At the PET-OMAD-S (machine-learned potential) level, Na2Cd3Te4 in No. 215 shows an incompressibility of 29 GPa.
According to DFT-PBEsol, TaNbN2 in No. 44 has a volume per atom of 10.6 Å3/atom.
According to PBE+D3(BJ), Mg2Cl3Br in P3m1 has an incompressibility of 21 GPa.
According to DFT (LDA), cobalt monophosphide in No. 225 has a volume per atom of 11.7 Å3/atom. Measurements on CoP (Pnma) find a volume of 11.66 Å³/atom (diffraction).
According to CHGNet 0.3.0 (machine-learned potential), GaBAs2 in No. 160 (remark: doubtful: it relaxed to a cell whose proportions differ from the given one's by over 8%) has a volume per atom of 18.2 Å3/atom.
According to PBE+D3(BJ), SnGeSe4 in No. 164 (-1% (0001) biaxial strain) has a volume per atom of 23.7 Å3/atom.
At the SCAN level, marcasite-type ruthenium diantimonide (-2.4% (001) biaxial strain) shows a volume per atom of 20.4 Å3/atom. Experimentally, unstrained RuSb2 (Pnnm) has a volume of 21.05 Å³/atom (diffraction).
At the DFT-PBEsol level, Lu2GaAlS5O in Cm shows a volume per atom of 19.4 Å3/atom.
At the WC level, hexagonal Na3Sb in P63/mmc (-0.8% biaxial strain in the (0001) plane) shows a computed min. direct gap of 0.458 eV. Experiment gives Na3Sb (hexagonal, P63/mmc) a band gap of 1.1 eV (n-type photocathode).
At the PET-OMat-S+D3(BJ) (machine-learned potential) level, GaAlNP in No. 156 shows a volume per atom of 14.9 Å3/atom.
According to DFT-PBEsol, ThGa2 in No. 141 has a volume per atom of 21.6 Å3/atom. Measurements on it find a volume of 22.10 Å³/atom (diffraction).
At the DFT-PBE level, Cu2PbNP in No. 123 (under 4 GPa pressure) shows a near-Fermi-level density of states (DOS, window half-width ≈ 0.2 eV) of 0.588 states/eV per atom.
At the DFT-PBEsol level, half-Heusler ZrNiGe in F-43m shows a density of 7.494 g/cm³, a ⟨d_NN⟩ of 2.521 Å, a cell length a of 5.821 Å and an average distance from the Zr site to its 4 nearest neighbors of 2.521 Å.
At the DFT-r2SCAN level, niobium indium carbide MAX phase in No. 194 ((11-20) plane strained biaxially by +1.5%, remaining dimensions unchanged) shows a near-Fermi-level density of states (DOS, window half-width ≈ 0.2 eV) of 0.451 states/eV per atom, a total energy per atom referenced to zero strain of 8.268 meV atom⁻¹ and a ⟨σ_∥⟩ (tension positive) of 5.633 GPa.
At the DFT-PBEsol level, HfZr2TiO8 in No. 21 shows a computed min. direct gap of 3.029 eV.
At the DFT-PBEsol level, B1 lithium bromide (under 10 GPa pressure) shows a computed electronic band gap of 5.53 eV. When LiBr (NaCl structure, Fm-3m) at ambient pressure is measured, the band gap is 7.6 eV.